Computed values

With r²SCAN, we obtain for MgCdSSe (R3m, No. 160) (remark: without LO-TO splitting) a highest-frequency Γ mode without LO–TO splitting of 307 cm^-1. Calculations on Zr3RuPd2Al3 (P-62m) with HSE06 yield a calculated E$_{gap}$ of 0.00 eV. Calculations on LaVO$_{4}$ (P4/nbm, No. 125) (external pressure of 3 GPa) with optPBE-vdW yield a volume of 13.4 A^3/atom. In the lab, LaVO4 (P21/c) at ambient pressure shows a volume of 13.91 Å³/atom (diffraction). With PBE0-1/3, we obtain for InAl$_{2}$NP$_{2}$ (Imm2, No. 44) (ε$_{biax}$ = +3% in the (001) plane, all other strains zero) a calculated E$_{gap}$ of 2.72 eV. Calculations on Ta$_{2}$RhCo (P4/mmm, No. 123) with HSE06 yield an electronic DOS in a window of about ±0.2 eV centered on the Fermi energy of 0.707 states/eV per atom, a polycrystalline shear modulus in the Voigt-Reuss-Hill approximation of 69.17 GPa, a Young's modulus (Voigt–Reuss–Hill average) of 190.1 GPa, an elastic stiffness c11 of 348.7 GPa, an elastic stiffness c12 of 211.7 GPa and an elastic stiffness c13 of 184.2 GPa. Calculations on AgAuS (P21/m) (-2% biaxial strain in the (100) plane) with rVV10 yield a volume of 22.9 A^3/atom. Calculations on Zn$_{4}$S$_{3}$Se (I4/mmm, No. 139) with r²SCAN yield a D$_{calc}$ of 5.374 g/cm3, a mean NN distance of 2.529 angstrom, an a of 5.132 angstrom, a c of 10.25 angstrom and a Zn-site bond length averaged over the 6 nearest neighbours of 2.565 angstrom. With PBEsol, we obtain for tetragonal rutile SnO$_{2}$ (-1% biaxial strain parallel to (110)) (remark: without LO-TO splitting) a highest-frequency Γ mode without LO–TO splitting of 754 cm^-1. When unstrained SnO2 (rutile, P42/mnm) is measured, the highest zone-centre phonon is 782 cm⁻¹ (single crystal, B2g, Raman active). Calculations on ScYInGa (P4mm, No. 99) (fixed LaYInGa cell) with PBEsol yield an intrinsic resistivity at 300 K of 55.3 uOhm cm. With r²SCAN, we obtain for TiMoCN (R$\bar{3}$m, No. 166) (fixed TiNbCN cell) a mean NN distance of 2.178 angstrom and a Mo-site bond length averaged over the 6 nearest neighbours of 2.198 angstrom. With HSE06, we obtain for SrMn2Sb2 (I4/mmm) (at 0.5 GPa) a volume of 27.1 A^3/atom. With HSEsol+SOC, we obtain for W8NbMo (P-1) a calculated E$_{gap}$ of 0.00 eV. Calculations on ZnIn$_{2}$SnN$_{4}$ (I$\bar{4}$2m, No. 121) with MACE-MPA-0+D3(BJ) (machine-learned potential) yield a polycrystalline shear modulus in the Voigt-Reuss-Hill approximation of 54.80 GPa, a Young's modulus (Voigt–Reuss–Hill average) of 145.3 GPa, an elastic stiffness c11 of 178.6 GPa, an elastic stiffness c12 of 116.5 GPa, an elastic stiffness c13 of 120.2 GPa and an elastic stiffness c33 of 182.3 GPa. Calculations on CdSnZn$_{2}$Te$_{4}$ (C2/m, No. 12) (+2% biaxial strain parallel to (010)) with r²SCAN (remark: without LO-TO splitting) yield a highest-frequency Γ mode without LO–TO splitting of 140 cm^-1. Calculations on Pb2Cd2S3Te (R3m) with LDA (remark: doubtful: it includes the strain energy of another functional's geometry) yield an E$_{form}$ of -0.40 eV per atom. With PBEsol, we obtain for NbPd$_{6}$Zn (P4/mmm, No. 123) (remark: without LO-TO splitting) a highest-frequency Γ mode without LO–TO splitting of 224 cm^-1.